Calculated properties

rhombohedral Ba3La4S9 [R3, rhombohedral] / DFT (PBEsol) / mean atomic volume: 31.1 Å³/atom
RbTaF6 [Fm-3m] / TM / mean atomic volume: 25.8 Å³/atom
tetragonal SrNi2P2 [I4/mmm, tetragonal] / r2SCAN meta-GGA / E_f: -0.87 eV per atom
trigonal MgYIr2Ga2 [P-3m1, trigonal], +2% (0001) biaxial strain / r2SCAN meta-GGA / mean atomic volume: 17.9 Å³/atom
Cr7Al2 [P-3m1] / HSE03 / mean atomic volume: 11.8 Å³/atom
orthorhombic NiCuGe [Amm2, orthorhombic] / SevenNet-l3i5 (machine-learned potential) / E_f: -0.09 eV per atom
rhombohedral BaPdCuGa [R3m, rhombohedral], +3% (0001) biaxial strain / DFT (PBEsol) / electronic DOS in a window of about ±0.2 eV centered on the Fermi energy: 0.591 states/eV per atom / Fermi velocity averaged over the Fermi surface: 5.029 10⁵ m/s / strain-induced change in total energy: 20.27 meV atom⁻¹ / direction-averaged in-plane stress σip (positive for tension): 4.573 GPa
tetragonal Li2CdSnS4 [I-42m, tetragonal] / DFT (PBEsol) / mean atomic volume: 22.2 Å³/atom; vs expt.: Li2CdSnS4 (Pmn21): volume = 22.48 Å³/atom (296 K, diffraction)
monoclinic TaPt2S3Te2Se [Cm, monoclinic] / HISS / electronic DOS in a window of about ±0.4 eV centered on the Fermi energy: 0.299 states/eV per atom
orthorhombic RbLiCl2 [Cmcm, orthorhombic] / r²SCAN+D3(BJ) (remark: without LO-TO splitting) / highest-frequency Γ mode without LO–TO splitting: 392 cm^-1
tetragonal ZrRhAl2 [P4/mmm, tetragonal] / DFT (PBEsol) / lowest zone-center optical phonon frequency (negative if imaginary): 139.3 cm^-1
Ru3Zn [P-6m2], +2% biaxial strain in the (10-10) plane / r2SCAN meta-GGA (remark: without LO-TO splitting) / highest-frequency Γ mode without LO–TO splitting: 258 cm^-1
hexagonal FeGe [P6/mmm] / r²SCAN+SOC / net magnetic moment μ: 1.13 μB/atom; vs expt.: FeGe (cubic B20, P213): saturation moment per atom = 0.5 μB
rhombohedral Bi3SbSe3Te3 [R3m, rhombohedral] / r²SCAN+D3(BJ) / conduction-band effective mass: 0.19 mₑ
monoclinic SrTiF5 [C2/c, monoclinic], at p = 1.5 GPa / GW (G0W0 from r²SCAN) / calculated band gap Eg: 4.85 eV
trigonal CdMg2O3 [P3m1, trigonal] / DFT-LDA / mean atomic volume: 13.1 Å³/atom